Calculated properties

Q: What does r2SCAN give for Nb3N4 in Cmcm?
A: The volume is 11.5 Å³/atom.

Task: estimate the r2SCAN result for Th4ScCoPd14 in C2/m.
Answer: volume 17.7 Å³/atom

Task: estimate the r2SCAN result for CrBrCl2 in Cmcm.
Answer: volume 27.1 Å³/atom

Task: estimate the r²SCAN+rVV10 result for AlSnO2 in P21/c.
Answer: volume 13.1 Å³/atom

Q: What does r2SCAN give for TaW2N5 in C2/m?
A: The volume is 11.7 Å³/atom.

Q: What does r2SCAN give for ZnZrN2 in Pna2_1?
A: The volume is 13.6 Å³/atom.

Task: estimate the r²SCAN+rVV10 result for RuNbO5 in Cc.
Answer: volume 11.2 Å³/atom

Task: estimate the PBEsol result for In7Ge3 in P-3m1.
Answer: volume 25.8 Å³/atom

Q: What does r²SCAN+rVV10 give for FeBSe3 in Pnnm?
A: The volume is 15.7 Å³/atom.

Task: estimate the r2SCAN result for Ba3Zn3N4 in P-1.
Answer: volume 20.8 Å³/atom

Task: estimate the r²SCAN+rVV10 result for ZnSnWSe5 in P1.
Answer: volume 23.7 Å³/atom

Task: estimate the r²SCAN+rVV10 result for AsTeF in P2_1.
Answer: volume 23.0 Å³/atom

Task: estimate the r²SCAN+U result for Mn5Ga2O8 in I-42m.
Answer: volume 13.4 Å³/atom

Q: What does HSE06 give for Ag2SeO3 in P2_1/c?
A: The volume is 15.5 Å³/atom.
As measured, Ag2SeO3 (P21/c) has a volume of 14.53 Å³/atom (diffraction).

Q: What does PBEsol give for Ti4CrAl15 in I4/m?
A: The volume is 15.2 Å³/atom.

Task: estimate the r²SCAN+U+rVV10 result for BiV3O6 in P2_12_12_1.
Answer: volume 11.3 Å³/atom

Task: estimate the r²SCAN+U+rVV10 result for FeGeF7 in C222_1.
Answer: volume 11.3 Å³/atom

Q: What does r2SCAN give for Y4B3 in P-3m1?
A: The volume is 19.1 Å³/atom.

Task: estimate the r2SCAN result for YSc2Ge in P21/c.
Answer: volume 23.7 Å³/atom

Task: estimate the r2SCAN result for SrMo2O7 in P1.
Answer: volume 14.4 Å³/atom

Q: What does r2SCAN give for AuAlWO6 in P-1?
A: The volume is 11.9 Å³/atom.

Q: What does r²SCAN+rVV10 give for gamma-NaAlO2?
A: The volume is 12.3 Å³/atom.

Task: estimate the r2SCAN result for Cu2PtRuO5 in P-1.
Answer: volume 11.2 Å³/atom

Task: estimate the HSE06 result for Ca2GaSnN3 in P2_1/m.
Answer: volume 15.3 Å³/atom

Task: estimate the r2SCAN result for Rh2Sn6Ge in C2/m.
Answer: volume 22.2 Å³/atom